Computed values

- Mg6SnAl (P4/mmm), biaxially strained by +0.5% in the (100) plane: r²SCAN lattice constant c 8.820 Å, density 2.821 g/cm³, mean distance to the nearest neighbour 3.076 Å, shortest distance from Mg to its first shell of neighbours 3.062 Å, longest distance from Mg to its first shell of neighbours 3.175 Å, strain normal to the (100) plane -0.305 %
- MgTaPd2 (Cmmm): r²SCAN (remark: doubtful) lattice constant c 2.891 Å
- YNiIn (P-62m), biaxially strained by +3% in the (10-10) plane: r²SCAN lattice constant c 3.880 Å, density 7.042 g/cm³, mean distance to the nearest neighbour 2.797 Å, shortest distance from Y to its first shell of neighbours 2.913 Å, longest distance from Y to its first shell of neighbours 3.333 Å, strain normal to the (10-10) plane -2.952 %; vs measured: unstrained YNiIn (Fe2P type, P-62m): a = 7.486, c = 3.784 Å
- LaAu2GeSb (P4/nmm): r²SCAN (remark: doubtful) lattice constant c 10.53 Å
- LaCdPS (R-3m): PBEsol (remark: doubtful) lattice constant c 33.32 Å
- Nb5Se4 (I4/m), under uniaxial strain of +0.75% in the [100] direction: r²SCAN lattice constant c 3.445 Å, density 7.588 g/cm³, mean distance to the nearest neighbour 2.640 Å, shortest distance from Nb to its first shell of neighbours 2.606 Å, longest distance from Nb to its first shell of neighbours 2.887 Å, mean transverse strain -0.290 %; vs measured: unstrained Nb5Se4 (I4/m): c = 3.452 Å (298 K, powder X-ray diffraction)
- Cu2Al5 (I4/mmm), -2.25% biaxial strain in the (100) plane: r²SCAN lattice constant c 25.44 Å, density 4.369 g/cm³, mean distance to the nearest neighbour 2.610 Å, shortest distance from Cu to its first shell of neighbours 2.519 Å, longest distance from Cu to its first shell of neighbours 2.874 Å, strain normal to the (100) plane 3.141 %
- rutile SnO2, biaxially strained by +3% in the (100) plane: HSE06 lattice constant c 3.284 Å, density 6.798 g/cm³, mean distance to the nearest neighbour 2.059 Å, shortest distance from Sn to its first shell of neighbours 2.059 Å, longest distance from Sn to its first shell of neighbours 2.090 Å, strain normal to the (100) plane -3.748 %; vs measured: unstrained SnO2 (cassiterite, P42/mnm): density = 6.95 g/cm³ (single crystal); unstrained SnO2 (rutile, P42/mnm): a = 4.738, c = 3.188 Å (299 K, X-ray diffraction)
- Cu5Co7 (P3m1): PBEsol (remark: doubtful) lattice constant c 24.58 Å
- TeSe (P63mc): PBEsol (remark: doubtful) lattice constant c 9.390 Å
- SnGeSi6 (I-4), +1.2% biaxial strain in the (100) plane: HSE06 lattice constant c 11.31 Å, density 3.360 g/cm³, mean distance to the nearest neighbour 2.400 Å, shortest distance from Sn to its first shell of neighbours 2.571 Å, longest distance from Sn to its first shell of neighbours 2.571 Å, strain normal to the (100) plane -0.910 %
- UCo5Si3 (P4/mmm), biaxially strained by +0.75% in the (001) plane: PBEsol (remark: doubtful) lattice constant c 7.424 Å
- Cd3HgS4 (R3m), biaxially strained by +2% in the (11-20) plane: r²SCAN lattice constant c 41.63 Å, density 5.291 g/cm³, mean distance to the nearest neighbour 2.565 Å, shortest distance from Hg to its first shell of neighbours 2.576 Å, longest distance from Hg to its first shell of neighbours 2.587 Å, strain normal to the (11-20) plane -2.014 %
- In2Ga3Al3As8 (P3m1), -0.8% biaxial strain in the (10-10) plane: HSE06 lattice constant c 26.68 Å, density 4.853 g/cm³, mean distance to the nearest neighbour 2.468 Å, shortest distance from Al to its first shell of neighbours 2.456 Å, longest distance from Al to its first shell of neighbours 2.482 Å
- SnNS3 (R-3), under uniaxial strain of -2.4% in the [11-20] direction: r²SCAN+rVV10 lattice constant c 21.72 Å, density 3.810 g/cm³, mean distance to the nearest neighbour 1.890 Å, shortest distance from N to its first shell of neighbours 1.684 Å, longest distance from N to its first shell of neighbours 1.700 Å, mean transverse strain 1.147 %
- SrZnF4 (I4_1/a), biaxially strained by +1% in the (100) plane: r²SCAN lattice constant c 11.74 Å, density 4.369 g/cm³, mean distance to the nearest neighbour 2.019 Å, shortest distance from Sr to its first shell of neighbours 2.477 Å, longest distance from Sr to its first shell of neighbours 2.526 Å, strain normal to the (100) plane -1.210 %; vs measured: unstrained SrZnF4 (scheelite, I41/a): a = 5.44, c = 11.645 Å
- CdS (R3m), under uniaxial strain of +3% in the [1-100] direction: HSE06 lattice constant c 50.52 Å, density 4.656 g/cm³, mean distance to the nearest neighbour 2.556 Å, shortest distance from S to its first shell of neighbours 2.555 Å, longest distance from S to its first shell of neighbours 2.567 Å, mean transverse strain -1.047 %; vs measured: unstrained CdS (greenockite, P63mc): density = 4.8 g/cm³ (specific gravity of mineral)
- MgHf2Ni4Al (P-3m1), biaxially strained by -0.5% in the (10-10) plane: r²SCAN lattice constant c 7.911 Å, density 9.235 g/cm³, mean distance to the nearest neighbour 2.509 Å, shortest distance from Ni to its first shell of neighbours 2.463 Å, longest distance from Ni to its first shell of neighbours 2.800 Å, strain normal to the (10-10) plane 0.494 %
- Mo3S4 (R-3), under uniaxial strain of -0.75% in the [1-100] direction: r²SCAN lattice constant c 10.99 Å, density 5.129 g/cm³, mean distance to the nearest neighbour 2.419 Å, shortest distance from S to its first shell of neighbours 2.414 Å, longest distance from S to its first shell of neighbours 2.454 Å, mean transverse strain 0.244 %; vs measured: unstrained Mo3S4 (R-3): density = 5.2 g/cm³ (X-ray density from lattice parameters); unstrained Mo3S4 (α, R-3): a = 9.2, c = 10.88 Å
- BiSH (P3m1): r²SCAN+D3(BJ) (remark: doubtful) lattice constant c 4.221 Å
- Ni3P2 (P-4m2), +1% uniaxial strain along [100]: r²SCAN lattice constant c 5.770 Å, density 6.547 g/cm³, mean distance to the nearest neighbour 2.192 Å, shortest distance from P to its first shell of neighbours 2.186 Å, longest distance from P to its first shell of neighbours 2.371 Å, mean transverse strain -0.375 %
- K4WO5 (I4), biaxially strained by +2% in the (110) plane: HSE06 lattice constant c 5.689 Å, density 3.776 g/cm³, mean distance to the nearest neighbour 2.158 Å, shortest distance from W to its first shell of neighbours 1.797 Å, longest distance from W to its first shell of neighbours 1.910 Å
- La3YLu2O9 (P3m1), biaxially strained by -1% in the (10-10) plane: r²SCAN lattice constant c 17.64 Å, density 7.571 g/cm³, mean distance to the nearest neighbour 2.309 Å, shortest distance from Lu to its first shell of neighbours 2.162 Å, longest distance from Lu to its first shell of neighbours 2.239 Å, strain normal to the (10-10) plane 1.512 %
- SrLi4Ge3 (P4/mmm): r²SCAN (remark: doubtful) lattice constant c 8.650 Å